Crystal	Space group	Case	observed	Theory	Remark	Result
MgAgCd$_{2}$	Fm$\bar{3}$m	-	-	SCAN	-	near-Fermi-level density of states (DOS, window half-width ≈ 0.2 eV) 0.224 states/eV per atom; average Fermi velocity 14.03 10⁵ m/s
RhCo$_{3}$	Cmmm	+1.6% biaxial strain in the (010) plane	-	r²SCAN	-	near-Fermi-level density of states (DOS, window half-width ≈ 0.2 eV) 0.824 states/eV per atom; average Fermi velocity 3.715 10⁵ m/s; spin polarization near the Fermi level -62.84 %; highest spin moment of any atom 2.046 μB
GdCoNi₄	Cmmm	+1.5% strain applied along the [100] axis	-	WC	-	near-Fermi-level density of states (DOS, window half-width ≈ 0.2 eV) 1.199 states/eV per atom; spin polarization near the Fermi level -52.36 %; highest spin moment of any atom 6.853 μB
zinc-blende GaBi	F$\bar{4}$3m	-	-	DFT-LDA	-	near-Fermi-level density of states (DOS, window half-width ≈ 0.2 eV) 0.101 states/eV per atom; Hill-averaged shear modulus G$_{H}$ 22.76 GPa; isotropic Young's modulus in the Voigt–Reuss–Hill (VRH) scheme 58.56 GPa; elastic tensor component C$_{11}$ 66.00 GPa; elastic tensor component C$_{12}$ 35.62 GPa; elastic tensor component C$_{44}$ 29.85 GPa
PtCu	P4/mmm	-	-	WC	-	near-Fermi-level density of states (DOS, window half-width ≈ 0.2 eV) 0.907 states/eV per atom; average Fermi velocity 3.954 10⁵ m/s
AgHgO	P4/mmm	at 2.5 GPa	-	PW91	-	near-Fermi-level density of states (DOS, window half-width ≈ 0.2 eV) 0.382 states/eV per atom; average Fermi velocity 5.771 10⁵ m/s
IrCo$_{3}$	P$\bar{6}$m2	-2% biaxial strain in the (0001) plane	-	WC	-	near-Fermi-level density of states (DOS, window half-width ≈ 0.2 eV) 1.230 states/eV per atom; average Fermi velocity 2.688 10⁵ m/s; spin polarization near the Fermi level 0.54 %; highest spin moment of any atom 1.671 μB
Ga3AlSb2As2	P3m1	-	-	WC	-	near-Fermi-level density of states (DOS, window half-width ≈ 0.2 eV) 0.031 states/eV per atom
CoNiGeSi	Pmm2	+2.4% uniaxial strain along [001], other dimensions held	-	GGA-PBE	doubtful: it relaxed to a cell whose proportions differ from the given one's by over 8%	near-Fermi-level density of states (DOS, window half-width ≈ 0.2 eV) 0.584 states/eV per atom; average Fermi velocity 2.890 10⁵ m/s; E(ε) − E(0) 7.075 meV atom⁻¹; σ (uniaxial, tension positive) 7.244 GPa
CoB	Pnma	+2% uniaxial strain along [100], other dimensions held	-	DFT-LDA	doubtful	near-Fermi-level density of states (DOS, window half-width ≈ 0.2 eV) 0.219 states/eV per atom
ZrMoSe$_{4}$	-	atomically thin sheet	-	PW91	-	near-Fermi-level density of states (DOS, window half-width ≈ 0.2 eV) 0.559 states/eV per atom
Zn$_{2}$SeTe	C2/m	-	-	DFT-LDA	-	near-Fermi-level density of states (DOS, window half-width ≈ 0.2 eV) 0.280 states/eV per atom
Ga$_{4}$NSb$_{3}$	P$\bar{4}$m2	-	-	PBE+D3(BJ)	-	near-Fermi-level density of states (DOS, window half-width ≈ 0.2 eV) 0.216 states/eV per atom
HfTi$_{2}$Si$_{2}$	I4/mmm	-	-	GGA-PBEsol	-	near-Fermi-level density of states (DOS, window half-width ≈ 0.2 eV) 0.685 states/eV per atom
PtPd$_{2}$NiSi$_{4}$	P4mm	-3.6% biaxial strain in the (001) plane	-	GGA-PBEsol	doubtful: the k-mesh, or the interpolation on it, may be too coarse	near-Fermi-level density of states (DOS, window half-width ≈ 0.2 eV) 0.283 states/eV per atom
FeCo	Pm$\bar{3}$m	on the lattice of FePd	unstrained FeCo (CuZn type, Pm-3m): ordered moment = 3 μB (for Fe, ordered state)	r²SCAN	-	near-Fermi-level density of states (DOS, window half-width ≈ 0.2 eV) 0.237 states/eV per atom; highest spin moment of any atom 3.222 μB
NbTa$_{2}$Si$_{6}$	C222	-	-	GGA-PBE	-	near-Fermi-level density of states (DOS, window half-width ≈ 0.2 eV) 0.370 states/eV per atom
Y$_{2}$IrNi	Fm$\bar{3}$m	-	-	r²SCAN	-	near-Fermi-level density of states (DOS, window half-width ≈ 0.2 eV) 0.529 states/eV per atom; average Fermi velocity 6.192 10⁵ m/s
OsIrSe$_{4}$	P2/m	at 3 GPa	-	r2SCAN+rVV10	-	near-Fermi-level density of states (DOS, window half-width ≈ 0.2 eV) 0.896 states/eV per atom
AgAl	R$\bar{3}$m	-1% uniaxial strain along [1-100]	-	PW91	-	near-Fermi-level density of states (DOS, window half-width ≈ 0.2 eV) 0.345 states/eV per atom
Ta$_{6}$PbSn	Pm$\bar{3}$	-	-	GGA-PBE	-	near-Fermi-level density of states (DOS, window half-width ≈ 0.2 eV) 1.123 states/eV per atom
HfTe$_{2}$	P$\bar{3}$m1	+2.4% uniaxial strain along [0001]	-	LDA (VWN)	-	near-Fermi-level density of states (DOS, window half-width ≈ 0.2 eV) 0.314 states/eV per atom; average Fermi velocity 5.229 10⁵ m/s
Ti2AlN	P63/mmc	-	-	GGA-PBE	-	near-Fermi-level density of states (DOS, window half-width ≈ 0.2 eV) 0.468 states/eV per atom
rock-salt LaTe	Fm$\bar{3}$m	+0.75% biaxial strain in the (110) plane	-	GGA-PBEsol	-	near-Fermi-level density of states (DOS, window half-width ≈ 0.2 eV) 0.684 states/eV per atom; average Fermi velocity 6.482 10⁵ m/s; E(ε) − E(0) 1.037 meV atom⁻¹; direction-averaged in-plane stress σ$_{ip}$ (positive for tension) 0.691 GPa
La2Ni2In	P4/mbm	+2.25% shear strain between [100] and [001]	-	GGA-PBEsol	-	near-Fermi-level density of states (DOS, window half-width ≈ 0.2 eV) 0.654 states/eV per atom; E(ε) − E(0) 1.398 meV atom⁻¹; tangential stress 0.923 GPa
AgPd$_{2}$AuIn$_{2}$	P3m1	+1.6% biaxial strain in the (11-20) plane, other dimensions held	-	GGA-PBE	-	near-Fermi-level density of states (DOS, window half-width ≈ 0.2 eV) 0.383 states/eV per atom
beta-Sn	-	-0.8% uniaxial strain along [110]	-	PBE+D3(BJ)	-	near-Fermi-level density of states (DOS, window half-width ≈ 0.2 eV) 0.467 states/eV per atom; average Fermi velocity 12.87 10⁵ m/s; E(ε) − E(0) 0.441 meV atom⁻¹; σ (uniaxial, tension positive) -0.584 GPa
VAsH	P3m1	on the lattice of VAsF	-	PW91	-	near-Fermi-level density of states (DOS, window half-width ≈ 0.2 eV) 0.458 states/eV per atom
Ge$_{2}$SSe$_{3}$	P3m1	-	-	r²SCAN	-	near-Fermi-level density of states (DOS, window half-width ≈ 0.2 eV) 0.135 states/eV per atom
FeO	Fm-3m	-	ordered moment = 4.03 μB (for Fe, for the composition Fe₀.₉₉O, at 8 K, by neutron diffraction, on a powder)	LAK	-	near-Fermi-level density of states (DOS, window half-width ≈ 0.2 eV) 0.570 states/eV per atom; average Fermi velocity 3.540 10⁵ m/s; spin polarization near the Fermi level -99.97 %; highest spin moment of any atom 3.696 μB
PdNi2	P63/mmc	-	-	GGA-PBE	-	near-Fermi-level density of states (DOS, window half-width ≈ 0.2 eV) 1.954 states/eV per atom; spin polarization near the Fermi level -76.53 %; highest spin moment of any atom 0.771 μB
Co2HfGa2	I4/mmm	+2% uniaxial strain along [001], other dimensions held	-	GGA-PBEsol	-	near-Fermi-level density of states (DOS, window half-width ≈ 0.2 eV) 0.597 states/eV per atom; σ (uniaxial, tension positive) 4.622 GPa